Computed values

When NbCoB in Pnma is calculated with r²SCAN, the volume is 11 Å³ per atom. We ran r²SCAN on CoNi2B in Cmcm and found that its volume is 9 Å³ per atom. We ran r2SCAN+rVV10 on C20H22O6 in C2, #5 and found that its volume is 8 Å³ per atom. In the lab, it shows a volume of 8.90 Å³/atom (293 K, diffraction). We ran r²SCAN on Sc2Au4ZnGa in R-3m and found that its volume is 18 Å³ per atom. We ran r²SCAN on La2PdScO6 in C2/m, #12 and found that its volume is 13 Å³ per atom. We ran r2SCAN+rVV10 on hexagonal antiperovskite Ba3SbN in P63/mmc and found that its volume is 33 Å³ per atom. We ran r²SCAN on Sc3MgO in Cmcm, #63 and found that its volume is 18 Å³ per atom. When C7H4Cu2N6 in P2_12_12_1, #19 is calculated with r2SCAN+rVV10, the volume is 11 Å³ per atom. We ran r2SCAN+rVV10 on hydrohalite (NaCl·2H2O) and found that its volume is 11 Å³ per atom. In the lab, it shows a volume of 11.85 Å³/atom (diffraction). When MgRu6P4 in P-6m2, #187 is calculated with r²SCAN, the volume is 14 Å³ per atom. When SrCaPd2Ga2 in P-3m1, #164 is calculated with r²SCAN, the volume is 23 Å³ per atom. We ran r²SCAN on Cs2TiP4O13 in P-1 and found that its volume is 16 Å³ per atom. As measured, it has a volume of 15.60 Å³/atom (diffraction). We ran r2SCAN+rVV10 on BaCu2P2Se6 in P-1, #2 and found that its volume is 26 Å³ per atom. When Sc2V4Si3C3 in C2/c, #15 is calculated with r²SCAN, the volume is 12 Å³ per atom. We ran r2SCAN+U on NiMoO4·H2O in C2/c and found that its volume is 12 Å³ per atom. When Li2CrZr2S6 in C2/m, #12 is calculated with r²SCAN, the volume is 19 Å³ per atom.